Calculated properties

* Bi12GeO20 (I23): PBE0 εs 43.1 [measured: static permittivity 40 (sillenite, 298 K)]
* B2 C1 Lu1 Ni2 (I4/mmm): HSE06+D3 compression modulus 214 GPa
* beta-MnS (F-43m): revTPSS ΔHf -0.60 eV atom⁻¹ [measured: formation enthalpy -1.03 eV/atom (β, sphalerite, 298 K)]
* B2 TiFe: OFR2 elastic modulus C33 426 GPa, elastic modulus C44 89.9 GPa, elastic modulus C66 89.9 GPa [measured: C44 74.9 GPa (B2 (CsCl type), ultrasonic resonance and velocity)]
* Cl1 K1: B3LYP volume per atom 32.8 Å^3/atom [measured: volume 31.15 Å³/atom (diffraction)]
* Pd2Si (P-62m): LDA unit cell dimension a 6.408 Å, unit-cell edge length c 3.431 Å [measured: a = 6.49, c = 3.43 Å (C22)]
* GdCd4O(BO3)3 (Cm): RPBE Gd spin magnetic moment ms 6.79 Bohr magnetons
* α-Bi2Te3: RPBE (remark: it relaxed far from the starting structure; the highest polar mode's) TO phonon wavenumber at the Brillouin zone centre 133 1/cm
* As2 Ba1 Mn2 (I4/mmm): r2SCAN (remark: in its own antiferromagnetic order) magnetic moment per atom 0.00 Bohr magnetons per atom
* scheelite-type BaWO4 (I41/a): B3LYP elastic modulus C33 79.3 GPa, elastic modulus C44 26.4 GPa, elastic modulus C66 30.9 GPa
* D022 NbAl3 (I4/mmm): r2SCAN0 volume per atom 15.6 Å^3/atom
* TmPO4 (I41/amd): B3LYP (remark: the highest polar mode's) TO phonon wavenumber at the Brillouin zone centre 1053 1/cm
* Ba4 Ga4 Se12 Sn1 (P-421c): vdW-DF3-opt2 ΔHf -1.20 eV atom⁻¹
* TlBiTe2 (R-3m): HSEsol calculated energy band gap 0.57 eV
* stolzite (PbWO4), structure relaxed at the r²SCAN level: G0W0 from r2SCAN, plus r2SCAN's shift by spin-orbit coupling calculated Eg^dir 4.93 eV [measured: optical gap 4.2 eV (room-temperature reflectance maximum)]
* tetragonal EuVO4 (I41/amd): r2SCAN+D4 ΔHf -3.02 eV atom⁻¹